Computed values

We ran r2SCAN on orthorhombic Cs1 F3 O2 W1 (Imma, No. 74) and found that its density is 5.19 g/cm³, its formation energy ΔE_cp relative to the most competing phases is -25 meV atom⁻¹ and its E_coh per atom is 5.24 eV/atom.

When trigonal As2 In1 K1 Mn1 (P3m1, No. 156) is calculated with r2SCAN, the density is 4.47 g/cm³ and the E_coh per atom is 2.99 eV/atom.

We ran DD-r2SCANH with spin-orbit coupling on trigonal Bi1 Hf1 O6 Sb1 (P312, No. 149) and found that its DD-r²SCANH direct–fundamental gap difference E_g,dir − E_g is 0.26 eV.

When TeO2 (P212121) is calculated with r2SCAN+rVV10, the heat of formation is -1.1 eV/atom. As measured, TeO2 (P41212) has a formation enthalpy of -322.7 kJ/mol.

When rhombohedral Na1 S1 Tl1 (R-3m, No. 166) is calculated with r2SCAN, the heat of formation is -0.8 eV/atom.

We ran rev-vdW-DF2 on orthorhombic As1 S4 Tl1 (Pnc2, No. 30) and found that its density is 4.94 g/cm³ and its formation energy ΔE_cp relative to the most competing phases is 107 meV atom⁻¹.

When Ba3SnSe4I2 (Cmc21) (temperature: 300) is calculated with Boltzmann equation in PET-MAD, on a structure that the potential relaxed and DFT didn't, the average κ_L at room temperature (MLIP, BTE) is 0.49 W m-1 K-1, the highest principal lattice thermal conductivity at room temperature from the Peierls–Boltzmann equation with a machine-learned force field is 0.58 W m-1 K-1, the smallest eigenvalue of κ_lat (ML potential, phonon BTE, T = 300 K) is 0.42 W m-1 K-1, the MLIP-based Boltzmann-transport lattice thermal conductivity anisotropy (highest/lowest direction) at room temperature is 1.37, the mean phonon thermal conductivity κ_ph at room temperature for isotopically pure material (Boltzmann transport, machine-learned force field) is 0.50 W m-1 K-1 and the mode-averaged relative phonon linewidth ⟨Γ/ω⟩ (MLFF + BTE, 300 K) is 3.9 %.

We ran r2SCAN on orthorhombic Ca1 Cd1 Mg1 (Pnma, No. 62) and found that its atomic volume is 27 Å3/atom.

When LiCd2SbI2 (I-4m2) is calculated with r2SCAN+rVV10, the heat of formation is -0.6 eV/atom.

When tetragonal potassium antimony hexafluoride (P42/mcm, No. 132) is calculated with r2SCAN+rVV10, the density is 3.56 g/cm³, the formation energy ΔE_cp relative to the most competing phases is 16 meV atom⁻¹ and the E_coh per atom is 3.93 eV/atom. As measured, KSbF6 (cubic, Ia-3) has a density of 3.457 g/cm³.

When Sr2Rh5B4 (Fmmm) is calculated with r2SCAN, the density is 7.75 g/cm³, the formation energy ΔE_cp relative to the most competing phases is 1 meV atom⁻¹, the E_coh per atom is 5.67 eV/atom and the electronic density of states at the Fermi level N(E_F) is 0.43 per eV per atom.

When Nb5B8S2 (P-3m1) is calculated with r2SCAN+rVV10, the density is 6.15 g/cm³, the E_coh per atom is 6.91 eV/atom and the electronic density of states at the Fermi level N(E_F) is 0.22 per eV per atom.

We ran LDA on trigonal Be1 C4 Ti2 V2 (P3m1, No. 156) and found that its density is 5.41 g/cm³ and its electronic density of states at the Fermi level N(E_F) is 0.42 per eV per atom.

When hexagonal Ba3 N1 (P63/mcm, No. 193) is calculated with r2SCAN+D3, the spectral width of the transparent region above the lowest plasmon frequency is 0.00 eV, the width of the photon-energy range with indefinite permittivity is 0.00 eV, the metric chroma (C*) is 21, the L* colour parameter is 49, the redness (a*) is 4 and the CIE b* is -21.

We ran r2SCAN on hexagonal Ni3Sn and found that its magnetization M is 0.0 Bohr magnetons per atom.

We ran r2SCAN on rhombohedral C1 V2 Zn1 (R-3m, No. 166) and found that its ρ_ph(300 K) along the best-conducting direction (r2SCAN) is 32.37 μΩ-cm, its ρ_max/ρ_min over crystal directions in r2SCAN is 1.36, its phonon contribution to the resistivity at 77 K (Ziman formula, r2SCAN meta-GGA) is 3.61 μΩ-cm, its phonon-limited (1/ρ)(dρ/dT) at room temperature is 0.42 % per K, its r2SCAN Drude scattering time τ at room temperature is 14.6 fs and its plasma energy ħω_p (r2SCAN) is 2.92 eV.

We ran r2SCAN+rVV10 on trigonal Au4 Ba5 Te3 (P-3m1, No. 164) and found that its lowest plasma energy ħω_p over all polarisations is 0.06 eV and its solar absorptivity of a planar surface is 69 %.

We ran r2SCAN+rVV10 on trigonal Ge1 Hg6 Se1 (P3m1, No. 156) and found that its heat of formation is 0.0 eV/atom.

We ran HSE06 on rhombohedral Si1 Te3 Y1 (R-3, No. 148) and found that its calculated E_g (direct) is 1.83 eV.

When cubic In1 N1 Zr3 (Pm-3m, No. 221) is calculated with PBEsol, the density is 7.49 g/cm³ and the electronic density of states at the Fermi level N(E_F) is 0.79 per eV per atom.

We ran r2SCAN on tetragonal Ge1 Pb1 Pt5 (I4mm, No. 107) and found that its density is 17.46 g/cm³, its formation energy ΔE_cp relative to the most competing phases is 93 meV atom⁻¹, its E_coh per atom is 5.19 eV/atom and its electronic density of states at the Fermi level N(E_F) is 0.55 per eV per atom.

When Lu4RuIr (P4/mmm) is calculated with r2SCAN, the density is 11.88 g/cm³, the formation energy ΔE_cp relative to the most competing phases is 74 meV atom⁻¹, the E_coh per atom is 5.69 eV/atom and the electronic density of states at the Fermi level N(E_F) is 0.44 per eV per atom.

When tetragonal As1 Hg1 Na1 Ru1 (P4/nmm, No. 129) is calculated with PBEsol, the heat of formation is -0.3 eV/atom.

We ran r2SCAN on RaBa (R-3m) and found that its atomic volume is 70 Å3/atom.

When monoclinic Mo3 O15 Te2 (Cc, No. 9) is calculated with r2SCAN, of the electrons alone, at long wavelengths, the n is 2.346 and the double refraction is 0.197.

We ran r2SCAN on orthorhombic O3 Sb1 Sc1 (Pnma, No. 62) and found that its static ε_r is 30.

When trigonal Co1 Li1 S2 (P-3m1, No. 164) (carriers: holes) is calculated with full matrix elements in PBEsol, on HSE06's bands, the μ_h from full matrix elements is 280 cm²/Vs.

We ran PBEsol on rhombohedral B2 H2 Li1 Ti2 (R-3m, No. 166) (wavelength: 633, thickness: 10) and found that its metric chroma (C*) is 7, its solar absorptivity of a planar surface is 49 %, its luminous transmittance in daylight (10 nm film) is 38 %, its width of the photon-energy range with indefinite permittivity is 0.00 eV and its absolute reflectance anisotropy between polarizations at 633 nm is 1 points.

We ran PBEsol, for the best-conducting or the mean polarisation on orthorhombic Ga1 Li1 Mg1 (Pnma, No. 62) (wavelength: 350, thickness: 10) and found that its lowest plasmon energy for the electric field along the most conductive direction or averaged over directions is 12.15 eV.

We ran PBEsol on hexagonal Os1 Sb2 Zr6 (P-62m, No. 189) and found that its density is 8.54 g/cm³ and its electronic density of states at the Fermi level N(E_F) is 1.06 per eV per atom.

When LiThCuP2 (P3m1) is calculated with r2SCAN (remark: without LO-TO splitting), the highest phonon wavenumber at q = 0 (without LO–TO splitting) is 472 1/cm.

When CaBiBr2 (R-3m) is calculated with rev-vdW-DF2, the atomic volume is 35 Å3/atom.